HISS run on Pd5Cu (P4/mmm) finished: computed band gap = 0.00 eV
HSE06 run on CaCdSn2O6 (Imm2) finished: computed band gap = 3.16 eV
GGA-PBEsol run on InAlP2 (P3m1), uniaxial [0001] strain of -2.25% finished: computed band gap = 1.45 eV [lab value: In0.5Al0.5P (zincblende random alloy, F-43m): smallest direct gap 2.6 eV (film, low-temperature optical absorption)]
GGA-PBEsol run on MgZnSSe (P63mc) finished: computed band gap = 1.91 eV
r²SCAN run on Y6Pd2LiHg3 (I4mm) finished: computed band gap = 0.00 eV
LDA run on β-Al2TiO5 (Cmcm), uniaxial [001] strain of -1% finished: computed band gap = 2.91 eV
HSEsol run on Li4RaSb2 (R-3m), +1% equibiaxial strain in (0001), other strain components zero finished: computed band gap = 1.03 eV
HSE06 run on Pb3O4 (Pbam), +0.75% (100) biaxial strain finished: computed band gap = 1.86 eV [lab value: unstrained Pb3O4 (red lead, P42/mbc): band gap 2.25 eV]